## Fe2CoPd2Ni (P4mm)
r2SCAN+rVV10 results
net magnetization: 1.6 μ_B/atom

## EuNiZnAl2 (Fmm2)
hybrid DFT (HSE06) results
net magnetization: 1.4 μ_B/atom

## inverse Heusler Fe2CoSi (F-43m), (001) biaxial strain, ε = -0.75%
PBEsol+SOC results
net magnetization: 1.2 μ_B/atom
expt.: unstrained Fe2CoSi (F-43m): saturation moment per atom = 1.3 μB (polycrystal, 1.8 K, SQUID magnetometry)

## FePt2Sb (I4/mmm)
DFT (r2SCAN) results
net magnetization: 0.8 μ_B/atom

## Fe2Ga2S5 (P-3m1)
PBEsol+SOC results
remark: not the ground state
net magnetization: 0.8 μ_B/atom

## Sr2ScRuO6 (Fm-3m), using the Ba2ScRuO6 cell parameters
WC results
net magnetization: 0.3 μ_B/atom

## VPbO2 (R-3m), uniaxially strained by +2% along [11-20], zero transverse strain
PBEsol+SOC results
net magnetization: 0.4 μ_B/atom

## CaZrCo2 (P4/mmm)
HLE17 results
net magnetization: 0.2 μ_B/atom

## V5Pd (Cmmm), using the Nb5Pd cell parameters
DFT (r2SCAN) results
remark: doubtful
net magnetization: 0.5 μ_B/atom

## BaMnSO (P21/m)
LDA+U results
net magnetization: 0.0 μ_B/atom

## Mn4Fe2GeSi (P-4m2), at a pressure of 4 GPa
AM05 results
remark: doubtful
net magnetization: 0.5 μ_B/atom

## MnFe2Si (Fm-3m), (110) biaxial strain, ε = -1.6%
hybrid DFT (HSE06) results
net magnetization: 2.3 μ_B/atom
expt.: unstrained MnFe2Si (Fm-3m): saturation moment per atom = 0.575 μB (saturation magnetization)

## IrCoCuAl (F-43m)
r2SCAN+SOC results
net magnetization: 0.4 μ_B/atom

## Nb2Co3NiSi4 (C222)
DFT (r2SCAN) results
net magnetization: 0.1 μ_B/atom

## Mn3ZnC (Pm-3m), +2.4% biaxial strain parallel to (110), zero out-of-plane strain
hybrid DFT (HSE06) results
net magnetization: 2.2 μ_B/atom
expt.: unstrained Mn3ZnC (cubic perovskite, Pm-3m): saturation moment per atom = 0.942 μB (ferromagnetic cubic phase, extrapolated from 231 K)

## MgScCoNi3 (R3m)
DFT (LDA) results
net magnetization: 0.2 μ_B/atom

## L10 CoPt, -2.4% [110] uniaxial strain
hybrid DFT (HSE06) results
net magnetization: 1.3 μ_B/atom
expt.: unstrained CoPt (P4/mmm): net moment = 1.2 μB/atom

## TiFe5 (F-43m), at a pressure of 5 GPa
r2SCAN+rVV10 results
remark: doubtful
net magnetization: 1.9 μ_B/atom

## V2S3Se (Pm)
DFT (r2SCAN) results
net magnetization: 0.3 μ_B/atom

## Ce3CoSn (Pm-3m)
DFT-PBEsol results
net magnetization: 0.4 μ_B/atom

## Ag2RuBr6 (Fm-3m)
PBEsol+SOC results
remark: not the ground state
net magnetization: 0.2 μ_B/atom

## FePt4 (C2/m)
DFT-PBEsol results
net magnetization: 0.7 μ_B/atom

## MnFeIr2 (I-4m2)
DFT (r2SCAN) results
net magnetization: 1.5 μ_B/atom

## Zr2FePd (P4/mmm)
hybrid DFT (HSE06) results
net magnetization: 0.4 μ_B/atom

## GdSeF (P4/nmm), on the lattice of GdSF
B3LYP results
net magnetization: 2.3 μ_B/atom

## PtNi3O6 (R3), (0001) biaxial strain, ε = +1%
hybrid DFT (HSE06) results
net magnetization: 0.0 μ_B/atom

## GdLaO2 (C2/m)
AM05+U results
net magnetization: 1.8 μ_B/atom

## CoNiTe2O2 (P4mm), +2.4% biaxial strain parallel to (001), zero out-of-plane strain
TASK results
net magnetization: 0.6 μ_B/atom

## YMn2Ga2C (P4/mmm)
r2SCAN+rVV10 results
net magnetization: 0.9 μ_B/atom

## Mn2Co4In5Ga (I4/mmm)
HSEsol results
net magnetization: 1.2 μ_B/atom

## CaFe2S4 (I4/m)
LDA+U results
net magnetization: 0.0 μ_B/atom

## V2Co3Al (P4/mmm)
v2-sregTM results
net magnetization: 0.7 μ_B/atom